crystal & symmetry & case & theory & V/N [Å³ per atom] & lab value \\
\hline
Ta3FeNi & Cmme & - & EAM (force field) & 15.0 & - \\
Sb2CrO2S3 & I4/mmm & magnetic ordering: ferromagnetic & DFT-PBEsol & 15.6 & - \\
FeCo3Pt & P21/m & -1.5% biaxial strain in the (001) plane & EAM (force field) & 11.6 & - \\
Ti3Si4C7 & R3m & 4.5 GPa & BEEF-vdW & 11.4 & - \\
face-centered cubic rhodium & - & +2% axial strain in the [110] direction & GFN1-xTB (tight binding) & 14.4 & unstrained Rh (Fm-3m): volume = 13.75 Å³/atom (diffraction) \\
thortveitite-type scandium pyrogermanate & C2/m & 3 GPa & DFT (LDA) & 11.9 & - \\
FePtNi3 & Imm2 & - & EAM (force field) & 11.5 & - \\
Zn2CdHgTeSe3 & Pm & - & DFT-PBEsol & 26.7 & - \\